Q: What does AM05 give for α-gallium oxide (#167) (ε = +2% along [0001], all other strain components zero)?
A: The m_e* is 0.22 mₑ.
Measurements on Ga2O3 (alpha (corundum, rhombohedral), R-3c) find an electron mass of 0.316 m_e (film, along c, infrared ellipsometry).

Q: What does MACE-MPA-0 (machine-learned potential) give for Nb4VN5 (I4/mmm) (+2% biaxial strain in the (100) plane)?
A: The cell volume per atom is 11 Å3/atom.

Q: What does GW (G₀W₀@PBE) give for Na4BaS2I2 (P4/mmm)?
A: The calculated E_gap is 3.6 eV.

Q: What does PBE give for NiFe (#8) (under biaxial strain of -1% in the (001) plane)?
A: The cell volume per atom is 11 Å3/atom.
Experiment gives unstrained NiFe (P4/mmm) a volume of 11.49 Å³/atom (diffraction).

Q: What does PBE give for V2SiN2S2 (#187)?
A: The cell volume per atom is 12 Å3/atom.

Q: What does EAM (force field) give for Co2Pt3PdNi2 (#25) (under biaxial strain of -2% in the (100) plane)?
A: The cell volume per atom is 13 Å3/atom.

Task: estimate the PBEsol result for silica (SiO2) (#141).
Answer: calculated E_gap 6.1 eV
Experimentally, SiO2 (phase not stated) has a band gap of 9.0 eV (indirect).

Q: What does PBEsol give for CaPbTi2O6 (#99)?
A: The calculated minimum direct band gap is 2.737 eV.